Simulation summary

According to r²SCAN+rVV10, B9C2N9 (P1) has a bulk modulus of 147 GPa.
According to r²SCAN+rVV10, RbY2AsTe2 (P63/mmc) has a bulk modulus of 43 GPa.
According to DFT-r2SCAN, tin monosulfide (P2₁3) has a bulk modulus of 23 GPa. Experimentally, SnS (Pnma) has a bulk modulus of 38.68 GPa (polycrystal, 97% dense, ultrasonic speeds).
At the DFT-r2SCAN level, Ba₄Sc₃TcO₁₂ (R3̄m) shows a bulk modulus of 128 GPa.
At the DFT-r2SCAN level, ThTcCoSi2 (Cccm) shows a bulk modulus of 155 GPa.
According to DFT-r2SCAN, In₂TeO₅ (Pnma) has a bulk modulus of 137 GPa.
At the r²SCAN+rVV10 level, Cs₂Lu₄MgTe₈ (Pmma) shows a bulk modulus of 35 GPa.
According to DFT-r2SCAN, zinc silicon arsenide (P4̄2c) has a bulk modulus of 77 GPa.
According to DFT-r2SCAN, Pa2Ni9P (P-6m2) has a bulk modulus of 197 GPa.
At the r²SCAN+rVV10 level, Bi₄As₃Se (Pm) shows a bulk modulus of 46 GPa.
At the r²SCAN+U level, NaCa3CeV3O13 (P1) shows a bulk modulus of 76 GPa.
At the DFT-r2SCAN level, WMo3N4 (Cmc21) shows a bulk modulus of 351 GPa.
At the DFT-r2SCAN level, Ho2ScIr2Si3 (Cmcm) shows a bulk modulus of 136 GPa.
At the r²SCAN+rVV10 level, CsDySe₂ (R3̄m) shows a bulk modulus of 41 GPa.
According to r²SCAN+rVV10, NaGd2O2 (I4/mmm) has a bulk modulus of 29 GPa.
According to DFT-r2SCAN, KNb₈O₁₄ (C2/m) has a bulk modulus of 186 GPa.
At the DFT-r2SCAN level, Nb4MnAlSi2 (I4/mcm) shows a bulk modulus of 175 GPa.
According to r²SCAN+rVV10, Mg4PoSe3 (P-6m2) has a bulk modulus of 60 GPa.
At the DFT-r2SCAN level, Mo₄PdAu (P2/m) shows a bulk modulus of 230 GPa.
At the DFT (LDA) level, Ti₅Re₃Pt (P3m1) shows a bulk modulus of 238 GPa.
According to DFT-r2SCAN, Sr₁₀Ni₅O₁₉ (Immm) has a bulk modulus of 122 GPa.
According to DFT-r2SCAN, CsTa₂Se₄ (P6̄m2) has a bulk modulus of 45 GPa.
At the DFT-r2SCAN level, Ir₉Zn₅GaSi₃ (P4mm) shows a bulk modulus of 246 GPa.
According to DFT-PBEsol, Ca₅LaGe₃ (P3m1) has a bulk modulus of 40 GPa.